DFT results

WC predicts that Co2Ag3Al3 (P4/mmm) (at 10 GPa) has a near-Fermi-level density of states (DOS, window half-width ≈ 0.2 eV) of 0.443 states/eV per atom, a spin polarization near EF of 9.12 % and a largest atomic spin magnetic moment of 0.428 μ_B. HSE06 gives ScNbO4 (Cmmm) (uniaxial [100] strain of -1.6%) a calculated VBM–CBM gap of 3.73 eV. Measurements on unstrained ScNbO4 (monoclinic wolframite-type, P2/c) find a band gap of 4.8 eV (powder, UV-vis diffuse reflectance). BEEF-vdW predicts that NbGe (Immm) has a near-Fermi-level density of states (DOS, window half-width ≈ 0.2 eV) of 0.301 states/eV per atom and an average vF of 3.271 10⁵ m/s. AM05 gives ZrNbVN3 (Imm2) ((001) in-plane biaxial strain of -2.4%) a net magnetic moment μ of 0.00 μB/atom. r2SCAN+D3(BJ) predicts that rhombohedral KNbO3 (R3m) ((11-20) in-plane biaxial strain of -4.5%) (remark: doubtful) has a directionally averaged hole effective mass (harmonic mean) of 1.428 m₀. PBEsol predicts that Fe2SbO (Imma) has a mass density of 6.766 g cm⁻³, a ⟨dNN⟩ of 2.122 Å, a cell parameter a of 4.605 Å, a b lattice parameter of 4.606 Å, a lattice parameter c of 11.55 Å and an average Sb-site bond length (20 nearest neighbors) of 3.309 Å. r²SCAN predicts that In2GaAlAs4 (I-42m) has a ΔEf of -0.45 eV per atom. SevenNet-l3i5 (machine-learned potential) gives LiY2RuO6 (C2/m) a ΔEf of -2.37 eV per atom. r²SCAN predicts that BaTiSb2 (Cmcm) has a mass density of 5.575 g cm⁻³, a ⟨dNN⟩ of 2.904 Å, a cell parameter a of 4.856 Å, a b lattice parameter of 19.12 Å, a lattice parameter c of 5.501 Å and an average Sb-site bond length (first coordination sphere) of 2.736 Å. WC gives CoFeBi2O8 (Cmmm) ((100) in-plane biaxial strain of +1.5%) a near-Fermi-level density of states (DOS, window half-width ≈ 0.4 eV) of 0.451 states/eV per atom and a spin polarization near EF of -51.33 %. SOGGA gives low-temperature monoclinic BaBiO3 (P2_1/c) ([010], [100] shear strain component = +3.6%) (remark: doubtful: the gap is so narrow that the bands may be crossed or inverted) a calculated VBM–CBM gap of 0.02 eV. HSE06+D3(BJ) gives C3F3BrN2S3 (P21/m) (remark: doubtful) a directionally averaged hole effective mass (harmonic mean) of 2.585 m₀. r²SCAN predicts that In5Br4I (C2/m) (+2.4% shear strain between [001] and [010]) has a ⟨dNN⟩ of 3.224 Å, a shortest I nearest-neighbour distance of 3.459 Å and a maximum first-shell I–neighbour separation r_max of 3.527 Å. PBEsol+SOC gives L12 NbRu3 (Pm-3m) a near-Fermi-level density of states (DOS, window half-width ≈ 0.2 eV) of 1.110 states/eV per atom. MACE-MPA-0 (machine-learned potential) predicts that Mn3P (Cmcm) (-2.4% axial strain along [010] at fixed cross-section) has an E(ε) − E(0) of 7.039 meV/atom and a uniaxial stress (+ tensile, − compressive) of -8.363 GPa. r2SCAN-L gives WMo2O8 (P-3m1) a near-Fermi-level density of states (DOS, window half-width ≈ 0.4 eV) of 0.287 states/eV per atom. LDA gives CSe2 (P4_2/mnm) (under 1 GPa) a me* of 0.57 m₀. LAK predicts that Sr2CdZnO2S2 (P3m1) has a me* of 0.30 m₀. PET-OMat-S (machine-learned potential) gives Pb4CdS2Se3 (R3m) (remark: without LO-TO splitting) a highest phonon wavenumber at q = 0 (without LO–TO splitting) of 218 cm^-1. r²SCAN gives U2Cr3Si (P63/mmc) a near-Fermi-level density of states (DOS, window half-width ≈ 0.4 eV) of 1.346 states/eV per atom. SevenNet-l3i5 (machine-learned potential) predicts that PtCo5Al6 (Cmmm) has a B0 of 187 GPa. r2SCAN+rVV10 gives Sn2H4O2SSe (Pc) a me* of 0.85 m₀. r²SCAN gives TaPb2 (Fddd) (uniaxial [010] strain of +3%) a calculated VBM–CBM gap of 0.00 eV. PET-MAD-S 1.6 (machine-learned potential) predicts that IrPd4Zn5 (P4/mmm) has an elastic stiffness constant C44 of 83.34 GPa and a Poisson's ratio (Hill) of 0.362.